With HISS, we obtain for CoZnSb [F-43m] a V/N of 16 Å³ per atom.
With MACE-MPA-0 (machine-learned potential), we obtain for Nb3Au2 [I4/mmm] (+1.2% biaxial strain in the (001) plane) a V/N of 18 Å³ per atom. Measurements on unstrained Nb3Au2 (I4/mmm) find a volume of 17.34 Å³/atom (diffraction).
With PET-MAD-S 1.6 (machine-learned potential), we obtain for TiRhCoZn [F-43m] (at 20 GPa) (remark: without LO-TO splitting) a highest phonon wavenumber at q = 0 (without LO–TO splitting) of 311 1/cm.
Calculations on ordered Mg₀.₁₂₅Zn₀.₈₇₅O [P3m1] (+3% biaxial strain in (0001), no Poisson relaxation) with DFT (PBEsol) yield a minimum optical phonon frequency ω_min at the Γ point (imaginary modes negative) of 93.30 1/cm.